DFT results

DFT-PBE predicts that V_{K}[0] in rhombohedral perovskite KNbO₃ (35-atom simulation cell, with respect to the elemental phases) has a formation energy of 4.30 eV.

DFT (r2SCAN) predicts that the (101̄0) surface plane of C14 Mg₂Y (space group P6₃/mmc) (film thickness 10.4 Å) (remark: doubtful: it includes the strain energy of another functional's geometry) has a surface energy of 0.99 J/m².

DFT-PBE gives Ni3C (space group R-3c) a density of states within about 0.4 eV of the Fermi level of 0.587 states/eV per atom.

DFT-PBE predicts that V_{S}[0] in a sheet of WSSe (36-atom host supercell) (remark: doubtful) has an ionization energy of 5.68 eV.

PBE+D3 gives ordered InAs₀.₅P₀.₅ (space group P3m1) a volume of 27.8 Å³ per atom.

DFT-PBEsol gives a two-dimensional (2D) nanosheet of Ga₆Te₃Se₂S (remark: doubtful) an electron affinity of 3.84 eV.

HSE06@PBE gives the (110) surface plane of zinc-blende Si₀.₅Ge₀.₅ (slab thickness 3.9 Å, H-passivated) an ionization energy of 5.37 eV.

DFT-PBE gives Pb_{In} (site 2 of 2) in In₂Ga₃AlN₆ (space group P3m1) (substitution level 1/8) (remark: doubtful) a net spin moment of the cell of 0.125 μB and a largest spin moment on one atom of 0.045 μB.

DFT-PBE gives Zr₂TiNiSi₄ (space group Pm) a density of states within about 0.4 eV of the Fermi level of 0.517 states/eV per atom.

SevenNet-0 (machine-learned potential) gives V_{O}[0] (next to 6 Zn) in ordered Mg₀.₂₅Zn₀.₇₅O (space group Pm3̄m) (32-atom simulation cell, with respect to the elemental phases) a formation energy of 4.46 eV.

PBE+D3(BJ) gives GeP (space group C2/m) a lattice constant a of 14.41 Å, a lattice constant b of 3.689 Å, a lattice constant c of 8.976 Å, a density of 4.361 g/cm³, a mean distance to the nearest neighbour of 2.367 Å and a β of the conventional cell of 97.28 °. Experimentally, GeP (C2/m) has a = 15.195, b = 3.634, c = 9.194 Å (single crystal, single-crystal X-ray diffraction, on the paper's own axes). Experimentally, GeP (tetragonal high-pressure phase (distorted NaCl), quenched, I4mm) has a density of 4.9 g/cm³ (X-ray density).

PET-OMat-S (machine-learned potential) predicts that V_{Sn}[0] in ordered Sn₀.₅Si₀.₅O₂ (space group P4̄2₁m) (24-atom simulation cell, with respect to the elemental phases) has a formation energy of 9.49 eV.

r2SCAN+rVV10 predicts that the (10-10) surface of hcp Sc (space group P63/mmc) (8.6 Å film) (remark: doubtful: it includes the strain energy of another functional's geometry) has a surface energy of 1.41 J/m².

PW91 gives V_{Li}[0] (next to 3 Ag, 3 Al, 7 Li and 1 Sn) in AgLi₅AlSn (space group R3m) (32-atom simulation cell, with respect to the elemental phases) (remark: doubtful: it includes the strain energy of another functional's geometry) a formation energy of 1.13 eV.

DFT (r2SCAN) gives ordered Hg₀.₅Zn₀.₅S (space group R3m) a formation energy of -0.55 eV per atom.

DFT (LDA) gives the (100) surface plane of RhCuAl₄ (space group I422) (film thickness 11.9 Å) a mean distance to the nearest neighbour of 2.474 Å, a distance between the film's outermost nuclei of 10.41 Å and a shortest distance between two atoms of 2.431 Å.

DFT-PBE gives the (100) surface plane of Co₃NiCu₂ (space group C2/m) (film thickness 6.2 Å) a mean distance to the nearest neighbour of 2.465 Å, a distance between the film's outermost nuclei of 4.239 Å and a shortest distance between two atoms of 2.439 Å.

DFT-PBE gives the (010) surface plane of Li₃AuS₂ (space group Ibam) (film thickness 16.9 Å) an ionization energy of 4.06 eV.

PET-OMat-S (machine-learned potential) predicts that IrPd₂NiGe₂ (space group P4̄m2) has a bulk modulus of 161 GPa.

PBE+D3 gives C_{N} (next to 2 Ge and 2 Si) in ordered Ge₁.₅Si₁.₅N₄ (space group R3̄m) (12.5% C-doped) a net spin moment of the cell of 0.965 μB and a largest spin moment on one atom of 0.527 μB.

HSE06@PBE gives the (100) surface plane of ordered PbS₀.₅Se₀.₅ (space group P4/nmm) (film thickness 6.4 Å) a calculated band gap of 1.12 eV. Measurements on bulk PbS0.5Se0.5 (alloy, Fm-3m) find a band gap of 0.33 eV (300 K).

DFT-PBEsol gives the (11-20) surface of AgCrSeTe (space group R3m) (7.5 Å film) a magnetic moment of 0.75 μB per atom.

DFT-PBE gives Cl substituting for Te in PdTe2 (space group P-3m1) (under +0.8% of biaxial strain in the (0001) plane, 1 in 18) a substitution energy of -0.17 eV.

HSEsol gives P_{O} (next to 1 Ti and 2 Zr) in ordered Zr₀.₅Ti₀.₅O₂ (space group Pmc2₁) (substitution level 1/16) a calculated gap between filled and empty levels of 1.683 eV, a net spin moment of the cell of 1 μB and a largest spin moment on one atom of 0.441 μB.